Simulation summary

Crystal & Space group & Case & expt. & Functional & Remark & Result \\
\hline
MnSi$_2$O$_5$ & No. 15 & - & - & GGA-PBEsol & - & maximum spin magnetic moment on a single atom 4.004 Bohr magnetons \\
M'-TaYO$_4$ & - & - & a = 5.109, c = 5.296 Å (powder, synchrotron X-ray diffraction, on the paper's own axes); TaYO4 (M' monoclinic, P2/c): density 7.55 g/cm³ (lightly doped phosphor) & GGA-PBEsol & - & lattice parameter a 5.103 Å; unit-cell parameter b 5.418 Å; cell length c 5.284 Å; ρ$_{calc}$ 7.642 g/cm³; mean nearest-neighbour (NN) spacing 1.977 Å; ∠(a, c) of the conventional cell 96.77 ° \\
Al$_2$Ga$_3$InAs$_6$ & No. 156 & point defect $\mathrm{In_{Al}}^{0}$ (site 1 of 2), simulation box of 36 atoms & - & GGA-PBE & - & mean radial displacement of the defect's first coordination shell (positive outward) 0.139 Å; maximum atomic displacement in the host lattice 0.140 Å \\
wurtzite ZnS & - & - & volume 19.81 Å³/atom (diffraction) & Stillinger-Weber (force field) & - & volume per atom 19.7 Å^3/atom \\
SnSSe & No. 1 & - & - & GGA-PBEsol & - & ρ$_{calc}$ 4.384 g/cm³; mean nearest-neighbour (NN) spacing 2.460 Å; lattice parameter a 6.567 Å; unit-cell parameter b 6.646 Å; average distance between Sn and its 4 nearest neighbours 2.482 Å \\
Ga$_3$In$_4$As$_4$Sb$_3$ & No. 1 & point defect $\mathrm{V_{Ga}}^{0}$ (site 2 of 3), 28-atom simulation cell, with respect to the elemental phases & - & PW91 & doubtful: it includes the strain energy of another functional's geometry & formation enthalpy 2.01 eV \\
Li$_2$SiO$_3$ & No. 36 & (110) surface, 9.2 Å thick film & - & DFT-LDA & - & valence band maximum below the vacuum level 7.12 eV \\
In$_2$Cu$_3$ScO$_6$ & No. 12 & - & - & GGA-PBE & - & theoretical lowest direct bandgap 1.054 eV \\